formula	space group	system	lab value	theory	remark	calculated minimum direct band gap [eV]
CsLiCrO4	F-43m	-	-	r²SCAN	-	3.297
YScInN₃	Imm2	-	-	HSE03	-	2.481
YAlN₂	P3m1	-	-	r²SCAN	-	3.026
B2 RbI	-	-	RbI (rocksalt, Fm-3m): band gap 6.1 eV	RPBE	-	3.559
1T-PtS₂	-	-	-	GW (G0W0@PBE)	-	1.462
Zn₂GaAl₃O₈	Cm	biaxial ε_∥ = -1.5%, (010) plane	-	mBJ	-	4.082
AgSbSe2	P3m1	at 2 GPa	-	HSE	-	0.665
Sb2SSe2	P3m1	at 3 GPa	Sb2SSe2 (alloy, Pnma): band gap 1.25 eV (nanostructure, optical absorption)	GW (G0W0@PBE)	doubtful: the step to a band edge, which was taken from another method's bands, may not hold here	0.388
Cd2SeTe	P3m1	+0.8% biaxial strain in the (0001) plane	-	PW91	-	0.155
Sr2PdO3	Immm	-1.5% biaxial strain in the (100) plane	-	HSE06@PBE	-	2.421
fluorite CdF₂	-	biaxial ε_∥ = +2.4%, (111) plane	unstrained CdF2 (Fm-3m): smallest direct gap 8.7 eV	HSE06@PBE	-	5.333
WMoS4	-	sheet	-	HSE06@PBE	-	2.393
Ga₂Al₂PSb₃	Pm	biaxial ε_∥ = +1.5%, (001) plane	-	PBE0	-	1.049
ordered TlCl₀.₅Br₀.₅	P4mm	-	-	HSEsol	-	2.659
WAs2O7	P21/c	-	-	HSE06@PBE	-	4.220
cubic K2SnCl6	Fm-3m	-	-	GGA-PBEsol	-	2.341
Pb₂HfZrO₆	P4/mmm	at 6 gigapascals	-	HSE06@PBE	-	3.508
Pt₃SeS₅	-	two-dimensional (2D) nanosheet, biaxial in-plane strain ε = +2.25%	-	rSCAN	-	1.918
alpha-LiAlO2	R-3m	-1% biaxial strain in the (0001) plane	-	HSE06@PBE	-	8.620
Ge2CO6	C222	-	-	HSE06@PBE	-	5.168
ordered In₀.₅Al₀.₅Sb	R3m	[11-20], [0001] shear strain component = +2.25%	-	GGA-PBE	-	0.168
GaAl₅P₆	Cm	-	-	HSE06@PBE	-	2.467
ordered Sn₀.₂Si₀.₈C	P3m1	biaxial ε_∥ = +0.8%, (0001) plane	-	PBE0@PBE	-	3.908
Cd₄SSeTe₂	Pm	-	-	B3PW91	-	1.233